We ran HSE06@PBE on BGaAl2Sb4 (Cm, No. 8) and found that its calculated band gap is 0.64 eV.
We ran PBE+D3 on InGaS2 (P-6m2) (on the lattice of InGaSe2) and found that its calculated band gap is 0.39 eV.
When rock-salt magnesium selenide (Fm-3m, No. 225) is calculated with B3LYP, the calculated band gap is 3.04 eV. In the lab, MgSe (zinc blende, F-43m) shows a band gap of 4.05 eV (300 K).
We ran PBE on In2GaAs3 (P63mc, No. 186) (+1% biaxial strain in (0001), no Poisson relaxation) and found that its calculated band gap is 0.00 eV.
We ran LDA on cubic perovskite potassium trifluoromanganate (Pm-3m, No. 221) (remark: not the ground state) and found that its calculated band gap is 1.09 eV.
We ran PBE+D3(BJ) on disodium trisulfide (Cmc21, No. 36) and found that its calculated band gap is 1.10 eV.
When lanthanum aluminium oxide (I4/mcm, No. 140) is calculated with GW (G₀W₀@PBEsol), the calculated band gap is 4.98 eV. As measured, LaAlO3 (R-3c) has a band gap of 5.6 eV (single crystal, optical measurement).
When lanthanum pyrosilicate (Fd-3m, No. 227) (ε = -2.4% along [001], all other strain components zero) is calculated with HSE06, the calculated band gap is 5.73 eV.